Calculated properties

ZrTiGe2Si2 (C2, No. 5)
functional: optB88-vdW
formation energy from the elements: -0.37 eV/atom

Chevrel phase Mo6CaS8
functional: LDA
formation energy from the elements: -1.16 eV/atom

Sm3FeSi2 (Pnma, No. 62)
functional: GGA-PBE
formation energy from the elements: -0.54 eV/atom

SnSi4C5 (R3m, No. 160)
functional: MACE-MPA-0 (machine-learned potential)
formation energy from the elements: 0.02 eV/atom

Fe2Co3Ni3 (P-4m2, No. 115)
functional: GGA-PBE
formation energy from the elements: -0.05 eV/atom

SrCaBr4 (P4/nmm, No. 129)
functional: LDA
remark: doubtful: it includes the strain energy of another functional's geometry
formation energy from the elements: -2.17 eV/atom

half-Heusler TiNiGe
functional: GGA-PBEsol
formation energy from the elements: -0.74 eV/atom

Sr3HfTiO7 (I4mm)
functional: GGA-PBEsol
formation energy from the elements: -3.29 eV/atom

CsTlHfF6 (P3m1, No. 156)
functional: GGA-PBE
formation energy from the elements: -3.17 eV/atom

Zr2SiC3 (Cm, No. 8)
functional: PW91
remark: doubtful: it includes the strain energy of another functional's geometry
formation energy from the elements: 0.25 eV/atom

CsCl-type RuGa
functional: vdW-DF-C09
remark: doubtful: it includes the strain energy of another functional's geometry
formation energy from the elements: -0.24 eV/atom
experimental value: formation enthalpy = -70.8 kJ/mol, or -0.3669 eV/atom (powder, high-temperature direct synthesis calorimetry)

LiBiCr4O8 (I-4m2, No. 119)
functional: PW91
remark: doubtful: it includes the strain energy of another functional's geometry
formation energy from the elements: -2.00 eV/atom